r2SCAN gives GaPt₆Zn₅ (Immm) an atomic volume of 14.2 Å^3/atom.
r2SCAN+U gives NiTe4O12 (P1) an atomic volume of 12.3 Å^3/atom.
r2SCAN predicts that CoHfTa (Ima2) has an atomic volume of 16.3 Å^3/atom.
r2SCAN+rVV10 predicts that C₈H₂₀I₄N₂O₂Pb (C2/c) has an atomic volume of 12.6 Å^3/atom. Measurements on it find a volume of 12.74 Å³/atom (100 K, diffraction).
r2SCAN gives anhydrous carnotite (KO₆UV) an atomic volume of 15.9 Å^3/atom. When it is measured, the volume is 15.65 Å³/atom (diffraction).
r2SCAN predicts that CrFe₄Ta₅ (P4/mmm) has an atomic volume of 14.4 Å^3/atom.
r2SCAN gives In₅Sc₆Sn (Immm) an atomic volume of 22.3 Å^3/atom.
r2SCAN+rVV10 gives Sr2YUS6 (P21/c) an atomic volume of 25.6 Å^3/atom.
r2SCAN gives Ti2CoRh (P4/mmm) an atomic volume of 14.2 Å^3/atom.
r2SCAN predicts that C₂Hf₃In₂V (P3m1) has an atomic volume of 16.6 Å^3/atom.
r2SCAN+rVV10 predicts that Br₈Cd₃Sr (R-3m) has an atomic volume of 30.7 Å^3/atom.
r2SCAN predicts that Ag₂Zn₃ (Immm) has an atomic volume of 15.4 Å^3/atom.
r2SCAN gives CaLaSr₁₄ (P4/mmm) an atomic volume of 54.9 Å^3/atom.
r2SCAN+rVV10 predicts that Na₂Np₃PbS₈ (R3m) has an atomic volume of 27.6 Å^3/atom.
r2SCAN predicts that Cs₂F₁₂KPd₃ (C2) has an atomic volume of 17.4 Å^3/atom.
r2SCAN+U gives spinel Cr₄GaLiO₈ an atomic volume of 10.1 Å^3/atom.
r2SCAN predicts that AsSiZr (Pnma) has an atomic volume of 18.2 Å^3/atom.
r2SCAN predicts that Au₂Si₂U (I4/mmm) has an atomic volume of 18.7 Å^3/atom.
r2SCAN gives CuIrSnTi (F-43m) an atomic volume of 15.5 Å^3/atom.
r2SCAN+rVV10 gives As₃Cs₆Tl (P2₁/m) an atomic volume of 39.4 Å^3/atom.
r2SCAN predicts that Co₂GdIn (Pmma) has an atomic volume of 18.4 Å^3/atom.
r2SCAN predicts that PScSeZr (R3m) has an atomic volume of 19.7 Å^3/atom.
r2SCAN+U predicts that Au₂CuMnO₆ (C2/c) has an atomic volume of 11.5 Å^3/atom.
r2SCAN+rVV10 gives C13H17Cl2NO (P21) an atomic volume of 9.4 Å^3/atom.
r2SCAN predicts that CaLa3In2 (Pmma) has an atomic volume of 32.7 Å^3/atom.
r2SCAN gives Hf₅N₅Ti (C2/m) an atomic volume of 12.2 Å^3/atom.
r2SCAN gives CrMg₂Rh₉ (P4/mmm) an atomic volume of 14.0 Å^3/atom.
r2SCAN gives Rh₂Sb₂Sr (I4/mmm) an atomic volume of 22.9 Å^3/atom.
r2SCAN gives Ba2Eu2Cu2Ti2O11 (P4/mmm) an atomic volume of 12.5 Å^3/atom. In the lab, it shows a volume of 12.52 Å³/atom (diffraction).
r2SCAN predicts that Cu₂PtZn₄ (I4/mmm) has an atomic volume of 14.5 Å^3/atom.
r2SCAN predicts that BeCdSe₂ (Pmn2₁) has an atomic volume of 22.3 Å^3/atom.
r2SCAN gives F₆InKPb (Imma) an atomic volume of 18.0 Å^3/atom.